Compound & Space group & Case & measured & Functional & Remark & Result \\
\hline
Fe9Pt2Ni & P4/mmm & - & - & GGA-PBE & - & formation energy per atom -0.04 eV per atom \\
AuIn & Pm$\bar{3}$m, No. 221 & - & - & r2SCAN+rVV10 & doubtful & average Fermi velocity 10.71 10⁵ m/s \\
ZrTa$_{2}$ & Fd$\bar{3}$m, No. 227 & - & - & PET-OMat-S (machine-learned potential) & - & average volume per atom 20.3 Å3/atom \\
CdSnO$_{2}$ & P4/nmm, No. 129 & under 6 GPa & - & r²SCAN & - & theoretical bandgap energy 0.00 eV \\
MoCrS$_{6}$ & Fm$\bar{3}$m, No. 225 & - & - & RPBE & - & average DOS within approximately ±0.2 eV of the Fermi level 0.885 states/eV per atom; spin polarization ratio near the Fermi energy 22.31 %; maximum spin magnetic moment on a single atom 1.356 Bohr magnetons \\
PtPdSi$_{2}$ & Pmc2$_{1}$, No. 26 & +2% biaxial strain parallel to (001) & - & PET-OMat-S (machine-learned potential) & - & average volume per atom 15.5 Å3/atom \\
In$_{4}$Se$_{3}$S & P$\bar{3}$m1, No. 164 & P$\bar{3}$m1 atomic arrangement with 0% mixed pairs & - & PBEsol+D3 & doubtful: it includes the strain energy of another functional's geometry & formation energy per atom -0.52 eV per atom \\
NbMo & Cmm2, No. 35 & -1.5% biaxial strain parallel to (001) & - & LDA & - & average DOS within approximately ±0.2 eV of the Fermi level 0.651 states/eV per atom \\
Fe3NiAs4 & Pm & - & - & LDA & - & formation energy per atom -0.29 eV per atom \\
4H-SiC & P6$_{3}$mc, No. 186 & -1% biaxial strain parallel to (11$\bar{2}$0) & unstrained SiC (4H, P63mc): static permittivity 9.7 (300 K) & GGA-PBEsol & - & low-frequency dielectric constant 10.5 \\
rock-salt InN & Fm$\bar{3}$m, No. 225 & - & - & GGA-PBEsol & - & isotropic shear modulus μ (Hill approximation) 104.9 GPa; isotropic Young's modulus in the Voigt–Reuss–Hill (VRH) scheme 263.3 GPa; elastic stiffness constant C$_{11}$ 287.9 GPa; elastic stiffness constant C$_{12}$ 124.9 GPa; elastic stiffness constant C$_{44}$ 124.1 GPa; Poisson's ratio (Hill) 0.255 \\
Co$_{2}$Ni$_{2}$SiGe$_{3}$ & Pm, No. 6 & - & - & PET-OMat-S (machine-learned potential) & without LO-TO splitting & highest phonon wavenumber at q = 0 (without LO–TO splitting) 372 cm^-1 \\
ZnTlGaO$_{4}$ & R3m, No. 160 & lattice fixed to that of ZnTlAlO$_{4}$ & - & SevenNet-l3i5+D3(BJ) (machine-learned potential) & - & isotropic shear modulus μ (Hill approximation) 38.29 GPa; isotropic Young's modulus in the Voigt–Reuss–Hill (VRH) scheme 107.2 GPa; elastic stiffness constant C$_{11}$ 231.0 GPa; elastic stiffness constant C$_{12}$ 162.2 GPa; elastic stiffness constant C$_{13}$ 142.4 GPa; elastic stiffness constant C$_{33}$ 258.8 GPa \\
Ta$_{5}$MoN$_{6}$ & Pmm2, No. 25 & - & - & GGA-PBEsol & - & average DOS within approximately ±0.4 eV of the Fermi level 0.194 states/eV per atom \\
B2 LiF & - & - & - & TPSS & doubtful: it includes the strain energy of another functional's geometry & total energy with respect to the NaCl-type structure 291.6 meV per atom \\
cubic SrTiO$_{3}$ & Pm$\bar{3}$m, No. 221 & under 16 GPa & SrTiO3 (cubic perovskite, Pm-3m) at ambient pressure: highest zone-centre phonon 546 cm⁻¹ (earlier experimental reports) & r²SCAN & without LO-TO splitting & highest phonon wavenumber at q = 0 (without LO–TO splitting) 636 cm^-1 \\
LaMnSi & P4/nmm, No. 129 & alternating spin-up and spin-down (110) planes & LaMnSi (PbFCl type, P4/nmm): saturation moment per atom 0.08 μB & LDA & - & net magnetic moment μ 0.00 μB per atom \\
Cd$_{3}$Zn$_{3}$C$_{2}$S$_{2}$ & Cmm2, No. 35 & - & - & GGA-PBEsol & doubtful: it includes the strain energy of another functional's geometry & formation energy per atom 0.35 eV per atom \\
YCu5 & P6/mmm & on the lattice of YZn5 & - & GGA-PBE & - & average DOS within approximately ±0.2 eV of the Fermi level 0.583 states/eV per atom \\
HfVMo$_{2}$N$_{4}$ & Pmm2, No. 25 & - & - & SevenNet-0 (machine-learned potential) & - & formation energy per atom -0.78 eV per atom \\
rorisite (CaFCl) & - & - & - & PET-OMat-S (machine-learned potential) & - & isotropic shear modulus μ (Hill approximation) 23.67 GPa; isotropic Young's modulus in the Voigt–Reuss–Hill (VRH) scheme 61.17 GPa; elastic stiffness constant C$_{11}$ 95.67 GPa; elastic stiffness constant C$_{12}$ 32.00 GPa; elastic stiffness constant C$_{13}$ 39.55 GPa; elastic stiffness constant C$_{33}$ 49.69 GPa \\
L12 PdNi$_{3}$ & Pm$\bar{3}$m, No. 221 & - & - & MACE-MPA-0 (machine-learned potential) & without LO-TO splitting & highest phonon wavenumber at q = 0 (without LO–TO splitting) 241 cm^-1 \\
LaYTi$_{2}$Se$_{6}$ & Fm$\bar{3}$m, No. 225 & - & - & revPBE & - & average volume per atom 25.3 Å3/atom \\
γ-TiAl & - & lattice fixed to that of TiGa & unstrained TiAl (γ, P4/mmm): bulk modulus 110 GPa (298 K) & WC & - & bulk modulus 139 GPa \\
NbMo$_{3}$S$_{8}$ & P$\bar{6}$m2, No. 187 & [0001] axis strained uniaxially by +1.5% & - & GFN1-xTB (tight binding) & doubtful: it relaxed to a cell whose proportions differ from the given one's by over 8% & average volume per atom 17.6 Å3/atom \\
HfZrO$_{4}$ & P2$_{1}$/m, No. 11 & - & - & MACE-MPA-0+D3(BJ) (machine-learned potential) & - & average volume per atom 11.3 Å3/atom \\
Sc$_{2}$AlInN$_{4}$ & Imma, No. 74 & Imma atomic arrangement with 46% mixed pairs & - & PET-MAD-S 1.6 (machine-learned potential) & - & formation energy per atom -1.38 eV per atom \\
O3-NaCoO$_{2}$ & R$\bar{3}$m, No. 166 & - & a = 2.888, c = 15.599 Å (rhombohedral layered, 300 K, hexagonal setting, powder XRD) & r²SCAN & - & lattice parameter along the a axis 2.885 Å; lattice parameter c 15.44 Å; crystallographic density D$_{x}$ 5.099 g/cc; nearest-neighbor distance averaged over all atoms 2.027 Å \\
Au & - & [001] axis strained uniaxially by +0.8% & unstrained Au (native gold, Fm-3m): density 19.3 g/cm³ & GGA-PBEsol & - & crystallographic density D$_{x}$ 19.23 g/cc; nearest-neighbor distance averaged over all atoms 2.876 Å; shortest Au nearest-neighbour distance 2.876 Å; longest Au–neighbour distance in the first coordination sphere 2.893 Å; ⟨ε$_{⊥}$⟩ -0.369 % \\
Ti$_{3}$Co$_{2}$NiSi$_{3}$ & Amm2, No. 38 & +2.25% biaxial strain parallel to (001) & - & SevenNet-l3i5 (machine-learned potential) & - & average volume per atom 13.3 Å3/atom \\
Sc$_{5}$GaN$_{6}$ & C2/m, No. 12 & [001], [010] shear strain component = +4.5% & - & SevenNet-0 (machine-learned potential) & - & energy relative to the unstrained structure 7.226 meV per atom; shear stress 4.593 GPa \\
willemite-II Si$_{3}$N$_{4}$ & I$\bar{4}$3d, No. 220 & +2.4% [001] uniaxial strain, lateral dimensions fixed & - & GFN1-xTB (tight binding) & - & energy relative to the unstrained structure 5.758 meV per atom; σ (uniaxial, tension positive) 7.316 GPa \\